Computed values

Calculations on CdCaO2 (P4/mmm) with PET-OMat-S (machine-learned potential) yield a V/N of 13.9 Å³ per atom.
Calculations on ordered RhSn1.5Ge0.5 (Fmm2) with PBEsol yield a V/N of 18.4 Å³ per atom.
Calculations on Hf2GeN4 (I-42d) (uniaxial [001] strain of +2.4%) with LDA yield a V/N of 12.4 Å³ per atom.
With r2SCAN, we obtain for CdCaF4 (P4/mmm) a V/N of 13.2 Å³ per atom.
Calculations on wurtzite BP (P63mc) (+0.75% biaxial strain in the (11-20) plane) with PBEsol yield a V/N of 11.7 Å³ per atom. Experimentally, unstrained BP (F-43m) has a volume of 11.68 Å³/atom (diffraction).
Calculations on Ta3AlC2 (P63/mmc) (+1% uniaxial strain along [1-100]) with PBEsol yield a V/N of 13.1 Å³ per atom. Measurements on unstrained Ta3AlC2 (P63/mmc) find a volume of 13.18 Å³/atom (293 K, diffraction).
With r2SCAN, we obtain for SrClBr (R-3m) ((11-20) in-plane biaxial strain of -1%) a V/N of 31.0 Å³ per atom.
Calculations on Ga2In5P5As2 (R3m) (at 2 GPa) with PET-OMat-S (machine-learned potential) yield a V/N of 24.9 Å³ per atom.